## O3 Re1 in P6322, Nb on the Re site, 16.7% Nb-doped, under +1.5% (0001) epitaxial strain
DFT (PBEsol) results
a-axis length: 4.920 angstrom
unit-cell parameter c: 4.461 angstrom
mean distance between the dopant and its 6 nearest neighbours: 1.972 angstrom
relative change in volume per atom: 1.429 %

## Bi1 Sb1 Se2 Te1 in R3m, two-dimensional structure, layer count 3
PBE+D3(BJ) results
⟨dNN⟩: 2.904 angstrom
height difference Δz between the highest and lowest atoms: 26.47 angstrom
mean interlayer d-spacing: 9.624 angstrom

## Hf1 N3 Zr2 (110) in I4/mmm, 4.6 Å slab
rev-vdW-DF2 results
E_vac − EF: 2.8 eV

## ordered Sb2S1.5Te1.5 in Cm
rev-vdW-DF2 results
remark: doubtful: it includes the strain energy of another functional's geometry
formation energy from the elements: -0.2 eV atom⁻¹

## N4 Sc3 Ti1 in Pm-3m, neutral missing N atom (next to 6 Sc), calculated in a cell of 32 atoms
r2SCAN meta-GGA results
DOS within ~0.4 eV of EF: 0.205 states/eV per atom

## ordered Mg0.75Zn0.25O in Pm-3m
HSE06 hybrid DFT results
remark: doubtful: it includes the strain energy of another functional's geometry
mixing enthalpy with respect to Fm-3m MgO and Fm-3m ZnO: -3.161 meV atom⁻¹

## As1 Au1 Cu2 S3 Se1 in Cm
DFT (PBE) results
DOS within ~0.4 eV of EF: 0.511 states/eV per atom
mixing enthalpy with respect to P-42m AuCu2AsS4 and P-42m AuCu2AsSe4: 1.778 meV atom⁻¹

## eta-AuSn4 in Ccce, (001) surface, 9.8 Å film
DFT (PBE) results
⟨dNN⟩: 2.829 angstrom
separation of the film's two opposite outermost atomic planes: 8.854 angstrom
separation of the closest pair of atoms: 2.769 angstrom

## fluorite-type Al2Cu in Fm-3m, Co substituting for Cu, 12.5% Co
RPBE results
DOS within ~0.4 eV of EF: 0.351 states/eV per atom

## C1 Si3 (11-20) in P3m1, 6.8 Å slab
RPBE results
ionization potential (IP): 4.6 eV

## wurtzite MgTe in P63mc, In substituting for Mg, 1 in 18
DFT (PBE) results
remark: doubtful
cell spin magnetic moment: 0.499 μB
maximum site-projected spin moment: 0.110 μB

## AlPO4 in P21
PBE+D3(BJ) results
volume per atom: 15 Å^3/atom
experiment: AlPO4 (P3221): volume = 12.88 Å³/atom (298 K, diffraction)